{"formula": "hexagonal TiMo₇N₈", "sg": "P-6m2, no. 187", "xc": "PET-OMat-S (machine-learned potential)", "bulk modulus [GPa]": 336}
{"formula": "Li2O", "sg": "Fm-3m", "case": "Sn substituting for Li, 1 in 16", "xc": "BEEF-vdW", "net spin magnetic moment per cell [μB]": 1, "highest spin magnetic moment among all atomic sites [μB]": 0.312}
{"formula": "monoclinic FrCsAu₆Se₄", "sg": "C2/m, no. 12", "xc": "r²SCAN", "directionally averaged hole effective mass (harmonic mean) [m_0]": 0.633, "Hill-averaged shear modulus GH [GPa]": 5.20, "isotropic Young's modulus in the Voigt–Reuss–Hill (VRH) scheme [GPa]": 13.74, "enthalpy of mixing ΔH_mix from the P-3m1 end members FrAu₃Se₂ and CsAu₃Se₂ [meV atom⁻¹]": 0.178, "ν_VRH": 0.321, "longitudinal acoustic velocity (polycrystalline average) [km s⁻¹]": 1.565}
{"formula": "Ta5Mo3", "sg": "Pmm2", "case": "neutral Ta-on-Mo antisite (next to 4 Mo and 4 Ta), 32-atom cell, Mo-rich", "xc": "SevenNet-l3i5 (machine-learned potential)", "defect formation energy [eV]": 0.2}
{"formula": "rhombohedral LaRh₆Se₈", "sg": "R-3, no. 148", "case": "substitutional nitrogen on the selenium site (3-fold site), 1 out of 16", "xc": "MACE-MPA-0 (machine-learned potential)", "substitutional energy [eV]": 1.2}
{"formula": "orthorhombic PuCo₂Si₂", "sg": "Fmmm, no. 69", "case": "substitutional palladium on the cobalt site, 1 out of 12", "xc": "PBEsol", "average DOS within approximately ±0.4 eV of the Fermi level [states/eV per atom]": 1.697, "net spin magnetic moment per cell [μB]": 0.000, "highest spin magnetic moment among all atomic sites [μB]": 4.657}
{"formula": "orthorhombic Zr₆NO₂", "sg": "Pnnm, no. 58", "case": "neutral nitrogen self-interstitial, 36-site supercell", "xc": "r²SCAN", "average DOS within approximately ±0.4 eV of the Fermi level [states/eV per atom]": 0.495}
{"formula": "tetragonal Ti₄Fe₃Ir", "sg": "P4/mmm, no. 123", "xc": "PET-OMat-S (machine-learned potential)", "average volume per atom [Å³/atom]": 13}
{"formula": "trigonal Rb₂OsF₆", "sg": "P-3m1, no. 164", "case": "neutral rubidium vacancy defect, 27-site supercell", "xc": "r2SCAN+rVV10", "average DOS within approximately ±0.4 eV of the Fermi level [states/eV per atom]": 0.196, "near-EF spin polarization [%]": -99.96, "net spin magnetic moment per cell [μB]": 7}
{"formula": "hexagonal CdIn₇Se₈", "sg": "P-6m2, no. 187", "case": "two solute atoms near each other", "xc": "PET-OMat-S+D3(BJ) (machine-learned potential)", "E_int of the pair (< 0 for attraction) [eV]": 0.024}
{"formula": "orthorhombic ScNiGe (010)", "sg": "Pnma, no. 62", "case": "8.1 Å thick layer", "xc": "LDA", "average DOS within approximately ±0.2 eV of the Fermi level [states/eV per atom]": 0.393}
{"formula": "tetragonal ordered NbW₀.₅Mo₀.₅", "sg": "P4/mmm, no. 123", "xc": "HSE06", "remark": "doubtful: it includes the strain energy of another functional's geometry", "E_form [eV per atom]": -0.1}
{"formula": "monoclinic PdNiSb₄", "sg": "P2₁/c, no. 14", "xc": "r²SCAN", "average DOS within approximately ±0.4 eV of the Fermi level [states/eV per atom]": 0.363}
{"formula": "tetragonal Hf₂N₂O", "sg": "I4/mmm, no. 139", "xc": "HSE06+BSE", "refractive index at 589 nm including excitonic effects": 2.463}
{"formula": "tetragonal LaAu₂Ge₂", "sg": "I4/mmm, no. 139", "case": "substitutional copper on the gold site, 1 out of 10", "xc": "HSE06", "substitutional energy [eV]": 0.0}
{"formula": "wolframite-type ScNbO4", "sg": "P2/c", "case": "Au substituting for Sc, 1 in 4", "xc": "r²SCAN", "net spin magnetic moment per cell [μB]": 2, "highest spin magnetic moment among all atomic sites [μB]": 0.915}
{"formula": "tetragonal ScGeSe", "sg": "P4/nmm, no. 129", "xc": "r²SCAN", "average DOS within approximately ±0.2 eV of the Fermi level [states/eV per atom]": 0.340}
{"formula": "SrSi2-type barium disilicide", "case": "substitutional zinc on the silicon site, 1 out of 32", "xc": "HSE06", "calculated largest spacing between adjacent energy levels near the Fermi level [eV]": 0.497, "calculated HOMO-LUMO energy gap ΔEHL [eV]": 0.497, "expt.": "undoped BaSi2 (Pnma): band gap = 1.24 eV (diffuse reflectance)"}
{"formula": "Sc4Ga2AlBN8", "sg": "P1", "xc": "PET-MAD-S 1.6 (machine-learned potential)", "E_form [eV per atom]": -1.3}
{"formula": "hexagonal barium nickelate (BaNiO₃)", "sg": "P6₃mc, no. 186", "case": "substitutional lead on the nickel site, 1 out of 6", "xc": "HSE06", "calculated largest spacing between adjacent energy levels near the Fermi level [eV]": 3.226, "calculated HOMO-LUMO energy gap ΔEHL [eV]": 3.226}
{"formula": "rhombohedral CsAcS₂", "sg": "R-3m, no. 166", "case": "substitutional arsenic on the sulfur site, 1 out of 14", "xc": "r²SCAN", "substitutional energy [eV]": 3.3}
{"formula": "Ti3Nb2Cr2", "sg": "C2/m", "xc": "r²SCAN", "mean bond length at the Ti site for 2-fold coordination [Å]": 2.647}
{"formula": "orthorhombic Ca₂Bi₂O₇", "sg": "Imma, no. 74", "case": "substitutional germanium on the bismuth site (site 2 of 2), 1 out of 8", "xc": "r²SCAN", "substitutional energy [eV]": -1.3}
{"formula": "trigonal Co₂Ga₃", "sg": "P-3m1, no. 164", "case": "neutral gallium antisite on the cobalt site, 30-atom supercell, Ga-rich conditions", "xc": "PBEsol", "defect formation energy [eV]": -0.4}